DFT results

According to r2SCAN+SOC, Ta4Ge3Sn (space group R3m) has a volume of 19.5 Å³ per atom.

As measured, BAs (cubic (zinc blende), F-43m) has a band gap of 1.82 eV (single crystal, 300 K, UV-visible absorption). At the MS-PBEl level, wurtzite BAs (space group P63mc) shows a theoretical band gap of 1.41 eV.

According to rev-vdW-DF2, rhombohedral AlSiS (space group R-3m) (+1.5% biaxial strain in the (0001) plane, other dimensions held) has an energy relative to the unstrained cell of 4.617 meV/atom and a mean in-plane stress, positive in tension of 2.218 GPa.

At the HSE level, hexagonal La$_2$Ni$_2$GeP (space group P-6m2) shows a volume of 20.1 Å³ per atom.

At the SevenNet-l3i5 (machine-learned potential) level, orthorhombic magnesium cadmium platinum oxide MgCdPtO$_4$ (space group Imma) shows a shear modulus (Hill average) of 36.57 GPa, a Young's modulus (Hill average) of 99.94 GPa, a highest zone-centre vibration of the computed cell of 597.7 cm⁻¹, a Poisson's ratio (Hill average) of 0.366, a longitudinal speed of sound in a polycrystal of 4.839 km/s and a transverse speed of sound in a polycrystal of 2.222 km/s.

At the GGA-PBEsol level, tetragonal MoMnAl intermetallic (space group I4mm) shows an elastic constant C13 of 159.2 GPa, an elastic constant C33 of 288.6 GPa, an elastic constant C44 of 130.1 GPa, a Poisson's ratio (Hill average) of 0.262, a longitudinal speed of sound in a polycrystal of 7.024 km/s and a transverse speed of sound in a polycrystal of 3.989 km/s.

According to HSEsol, tetragonal Mn$_2$CoZn intermetallic (space group P4mm) has a volume of 14.3 Å³ per atom.

According to r²SCAN, monoclinic KInSiGeO$_6$ (space group C2) has a static dielectric constant of 7.4.

According to optB86b-vdW, tetragonal KIn$_3$As$_2$Te$_2$ (space group P-4m2) (remark: doubtful: it includes the strain energy of another functional's geometry) has a formation energy of -0.35 eV per atom.

According to PBEsol+D3(BJ), cubic sodium yttrium osmium hydride NaYOsH$_6$ (space group F-43m) has a volume of 9.1 Å³ per atom.

According to HSE, RhZn2Al (space group I-4m2) has a density of states within about 0.2 eV of the Fermi level of 0.255 states/eV per atom, a mean Fermi velocity of 7.683 10⁵ m/s, a shear modulus (Hill average) of 61.96 GPa, a Young's modulus (Hill average) of 162.6 GPa, an elastic constant C11 of 191.1 GPa and an elastic constant C12 of 155.9 GPa.

In experiments on unstrained Cu2O (Pn-3m), the highest zone-centre phonon is 79 meV (Γ4- (Γ15-) mode). According to PET-OMat-S+D3(BJ) (machine-learned potential), Cu2O (space group Pn-3m) (+3% shear strain between [110] and [001]) (remark: without LO-TO splitting) has a highest zone-center phonon of 667 cm⁻¹.

According to r2SCAN+D3(BJ), tetragonal cesium rubidium lithium sulfide CsRbLi$_2$S$_2$ (space group P4mm) has a formation energy of -1.46 eV per atom.

At the r2SCANh level, triclinic NaGaGeSeS$_3$ (space group P1) shows a theoretical band gap of 3.65 eV.

According to GGA-PBEsol, rhombohedral Ag$_8$SF$_6$ (space group R-3) has a lowest optical phonon at the zone centre (negative if imaginary) of 29.46 cm⁻¹.

At the PBEsol+U level, rhombohedral sodium scandium titanium oxide NaScTi$_2$O$_6$ (space group R3) shows a mean electronic relative permittivity of 5.364, a long-wavelength refractive index (mean over directions) of 2.316 and a birefringence (extraordinary less ordinary index) of -0.135.